Computed values

RuCoNiSi6 in #44, (100) face, 5.7 Å film / DFT-r2SCAN / computed E_gap: 0.00 eV
ordered Ta0.5Nb0.5Sb in #44, (010) face, 9.3 Å film / HSEsol / computed E_gap: 0.00 eV
TaWGe2Si2 in #8 / DFT (LDA) / computed E_gap: 0.00 eV
TiGeO4 in #65, (010) face, 9.6 Å film / DFT-HSE06 / computed E_gap: 2.31 eV
ordered PbS0.5Se0.5 in #99 / DFT (LDA) (remark: doubtful: the gap is so narrow that the bands may be crossed or inverted) / computed E_gap: 0.13 eV; vs lab value: PbS0.5Se0.5 (alloy, Fm-3m): band gap 0.33 eV (300 K)
CdHgSTe in #160, (11-20) face, 8.7 Å film / DFT-HSE06 / computed E_gap: 1.70 eV
VN in P63/mmc / RPBE / computed E_gap: 0.00 eV; vs lab value: VN (NaCl type, Fm-3m): band gap 0 eV (a metal, no gap)
α-ThSi2-type lanthanum disilicide / DFT (LDA) / computed E_gap: 0.00 eV; vs lab value: band gap 0 eV (a metal, no gap)